Computed values

zinc indate (Pnma), -2.4% [100] uniaxial strain by PBEsol → hole mass (harmonic mean over directions) 1.759 m_e, energy relative to the unstrained cell 3.921 meV/atom, uniaxial stress, positive in tension -3.861 GPa
Mo3ZnLa2O10 (I-4m2) by MACE-MPA-0 (machine-learned potential) → volume 14 Å³ per atom
Ga2In4P3Sb2As (Cm) by PET-OMAD-S (machine-learned potential) → volume 27 Å³ per atom
AlScGa2O6 (R3) by MACE-MPA-0 (machine-learned potential) → bulk modulus 185 GPa
cubic ZrO2 (Fm-3m), at 7.5 GPa by PBEsol → volume 11 Å³ per atom [expt.: ZrO2 (Fm-3m) at ambient pressure: volume = 11.34 Å³/atom (diffraction)]
ZrHfCN (P4/mmm), external pressure of 3 GPa by PBEsol → lowest optical phonon at the zone centre (negative if imaginary) 189.7 cm⁻¹
MoSSe, sheet by optB88-vdW → mean in-plane Young's modulus of the sheet 112.2 N/m
NbNiCuO4 (P4_122) by PBE+U → net moment 0.3 μB per atom